Q: What does G0W0 from r²SCAN give for SrSnGeO5 (No. 2)?
A: The computed fundamental band gap from G₀W₀ is 5.23 eV.

Task: estimate the G0W0 from r²SCAN result for cesium aluminum bromide (No. 62).
Answer: computed fundamental band gap from G₀W₀ 7.36 eV

Task: estimate the G0W0 from r²SCAN result for LiBeBO3 (No. 14).
Answer: computed fundamental band gap from G₀W₀ 9.84 eV

Task: estimate the G0W0 from r²SCAN result for pyrochlore lutetium stannate.
Answer: computed fundamental band gap from G₀W₀ 5.03 eV

Q: What does G0W0 from r²SCAN give for Cd4BeTe5 (cadmium beryllium telluride) (No. 82)?
A: The computed fundamental band gap from G₀W₀ is 2.23 eV.

When KSmGeSe4 (P21) is measured, the band gap is 2.2 eV.
Task: estimate the G0W0 from r²SCAN result for KSmGeSe4 (No. 4) (remark: 4f levels left out).
Answer: computed fundamental band gap from G₀W₀ 3.16 eV

Q: What does G0W0 from r²SCAN give for ordered MgSiAs1.5P0.5 (No. 5)?
A: The computed fundamental band gap from G₀W₀ is 2.11 eV.

Task: estimate the G0W0 from r²SCAN result for InGeO3 (No. 162).
Answer: computed fundamental band gap from G₀W₀ 3.60 eV

Q: What does G0W0 from r²SCAN give for hafnium germanate (No. 88)?
A: The computed fundamental band gap from G₀W₀ is 6.91 eV.

Task: estimate the G0W0 from r²SCAN result for AsS2 (C2/m).
Answer: computed fundamental band gap from G₀W₀ 1.58 eV

Task: estimate the G0W0 from r²SCAN result for Zn3SeS2 (Cc).
Answer: computed fundamental band gap from G₀W₀ 3.37 eV

Task: estimate the G0W0 from r²SCAN result for calcium selenite (No. 14).
Answer: computed fundamental band gap from G₀W₀ 7.02 eV

Task: estimate the G0W0 from r²SCAN result for GeAs4S8 (No. 216).
Answer: computed fundamental band gap from G₀W₀ 1.49 eV

Task: estimate the G0W0 from r²SCAN result for ordered Sc0.5Ga0.5N (No. 26).
Answer: computed fundamental band gap from G₀W₀ 3.74 eV

Task: estimate the G0W0 from r²SCAN result for KAg2AsSe4 (I-42m) (atoms: as cut).
Answer: computed fundamental band gap from G₀W₀ 0.84 eV

Task: estimate the G0W0 from r²SCAN result for SbO(PO4) (No. 15).
Answer: computed fundamental band gap from G₀W₀ 6.09 eV

Task: estimate the G0W0 from r²SCAN result for AlSiP3 (Pnma).
Answer: computed fundamental band gap from G₀W₀ 0.97 eV

Q: What does G0W0 from r²SCAN give for Mg3ZnTe4 (P-43m) (atoms: as cut)?
A: The computed fundamental band gap from G₀W₀ is 3.49 eV.

In the lab, BiTaO4 (P-1) shows a band gap of 3.06 eV (powder, UV-vis diffuse reflectance).
Q: What does G0W0 from r²SCAN give for β-bismuth orthotantalate?
A: The computed fundamental band gap from G₀W₀ is 4.39 eV.

In experiments on LaSF (P4/nmm), the band gap is 2.71 eV (powder, diffuse reflectance).
Task: estimate the G0W0 from r²SCAN result for PbFCl-type lanthanum fluoride sulfide.
Answer: computed fundamental band gap from G₀W₀ 3.03 eV

Task: estimate the G0W0 from r²SCAN result for YMoN3 (C2/c).
Answer: computed fundamental band gap from G₀W₀ 3.12 eV

Task: estimate the G0W0 from r²SCAN result for Sr2CaTi3O9 (P4/mmm).
Answer: computed fundamental band gap from G₀W₀ 3.73 eV

In experiments on ZrO2 (Fm-3m), the band gap is 5.8 eV (cubic fluorite, indirect).
Task: estimate the G0W0 from r²SCAN result for fluorite zirconium oxide.
Answer: computed fundamental band gap from G₀W₀ 5.29 eV

Q: What does G0W0 from r²SCAN give for Ca3SbBO3 (No. 194)?
A: The computed fundamental band gap from G₀W₀ is 3.66 eV.

Task: estimate the G0W0 from r²SCAN result for NaMgSb (sodium magnesium antimonide) (No. 129).
Answer: computed fundamental band gap from G₀W₀ 2.07 eV

Q: What does G0W0 from r²SCAN give for Ge3TeS2 (No. 156)?
A: The computed fundamental band gap from G₀W₀ is 0.72 eV.

Task: estimate the G0W0 from r²SCAN result for Ga2SiS (No. 122).
Answer: computed fundamental band gap from G₀W₀ 2.30 eV

Q: What does G0W0 from r²SCAN give for CsZnScSe3 (cesium zinc scandium selenide) (No. 63)?
A: The computed fundamental band gap from G₀W₀ is 3.29 eV.

Task: estimate the G0W0 from r²SCAN result for ordered CdSiAs0.5P1.5 (No. 5).
Answer: computed fundamental band gap from G₀W₀ 2.00 eV

Q: What does G0W0 from r²SCAN give for SVAP (No. 176)?
A: The computed fundamental band gap from G₀W₀ is 6.68 eV.

Q: What does G0W0 from r²SCAN give for Bi2OF4 (C2/c)?
A: The computed fundamental band gap from G₀W₀ is 6.47 eV.

When MoSe0.5S1.5 (alloy, P63/mmc) is measured, the optical gap is 1.79 eV (1 layer, photoluminescence).
Task: estimate the G0W0 from r²SCAN result for ordered MoSe0.5S1.5 (No. 156).
Answer: computed fundamental band gap from G₀W₀ 1.16 eV